Simulation summary

Task: estimate the rev-vdW-DF2 result for trigonal NbSnS2Se2 (P3m1, no. 156) (+1.6% equibiaxial strain in (0001)).
Answer: volume per atom 23.3 Å³ per atom

Q: What does r2SCAN give for SrAl2ZrO6 (P4/mmm) (at 8 GPa)?
A: The volume per atom is 9.7 Å³ per atom.

Q: What does MEAM (force field) give for Mn (Fm-3m) (at 6 GPa)?
A: The volume per atom is 12.0 Å³ per atom.
In the lab, Mn (I-43m) at ambient pressure shows a volume of 12.20 Å³/atom (diffraction).

Q: What does PET-OMAD-S (machine-learned potential) give for hexagonal ScTi6Ta (P-6m2, no. 187)?
A: The bulk modulus is 110 GPa.

Q: What does PBEsol give for rhombohedral CSi7 (R3m, no. 160)?
A: The volume per atom is 17.5 Å³ per atom.

Task: estimate the B3LYP result for tetragonal potassium tetrafluoroscandate (I-4m2, no. 119).
Answer: calculated direct gap E_g,dir 8.284 eV

Q: What does PET-MAD-S 1.6 (machine-learned potential) give for BaNiS2 (P4/nmm) (+2% uniaxial strain along [110], other dimensions held)?
A: The energy difference ΔE with respect to the unstrained lattice is 3.913 meV/atom and the longitudinal stress in uniaxial tension (+) or compression (−) is 2.829 GPa.

Q: What does PBEsol give for tetragonal Na2Mg5Sn3 (I4/mmm, no. 139) (+0.75% equibiaxial strain in (001))?
A: The cell parameter a is 4.692 Å, the c is 23.27 Å, the volumetric mass density is 3.396 g/cc, the mean NN distance is 2.985 Å, the shortest Mg–neighbor distance in the first coordination shell is 2.865 Å and the longest Mg bond length in the first coordination shell is 3.554 Å.

Task: estimate the r2SCAN result for Ba2LaSbO6 (R-3) (+2.25% shear strain between [1-100] and [11-20]) (remark: doubtful).
Answer: m_e* 0.63 m0

Task: estimate the PBE+D3(BJ) result for monoclinic SnPtS4 (P2/m, no. 10) (remark: doubtful).
Answer: average high-frequency dielectric constant 12.32 and directionally averaged long-wavelength refractive index 3.511

Q: What does MACE-MPA-0 (machine-learned potential) give for Sr2ZrSnO6 (I4/m) (-1.6% biaxial strain in the (100) plane)?
A: The energy difference ΔE with respect to the unstrained lattice is 6.697 meV/atom and the average in-plane stress (tensile positive) is -4.898 GPa.

Task: estimate the revTPSS result for tetragonal ordered ZnS0.6Se0.4 (I-4m2, no. 119) (remark: doubtful: it includes the strain energy of another functional's geometry).
Answer: E_form -0.68 eV atom⁻¹

Task: estimate the PBEsol result for YAgZnP2 (P3m1) (on the lattice of LaAgZnP2).
Answer: C33 117.4 GPa, C44 24.64 GPa, VRH Poisson's ratio 0.268, longitudinal wave velocity of the polycrystalline aggregate 4.621 km s⁻¹, aggregate shear-wave velocity V_S 2.601 km s⁻¹ and elastic Debye temperature θ_D 316.6 K

Task: estimate the PBE result for cubic MoNiSi (F-43m, no. 216).
Answer: density of states N(E) averaged over approximately E_F ± 0.2 eV 0.980 states/eV per atom, average v_F 2.078 10⁵ m/s, degree of spin polarisation around E_F 22.08 % and maximum atom-resolved spin moment 0.967 μ_B

Q: What does PET-OMat-S (machine-learned potential) give for C54-titanium disilicide?
A: The volume per atom is 14.1 Å³ per atom.
When it is measured, the volume is 14.14 Å³/atom (diffraction).

Task: estimate the PBEsol result for zinc-blende GaN (F-43m) (+1.6% biaxial strain in the (001) plane).
Answer: low-frequency dielectric constant 10.8
In the lab, unstrained GaN (zincblende, F-43m) shows a static permittivity of 9.4 (300 K).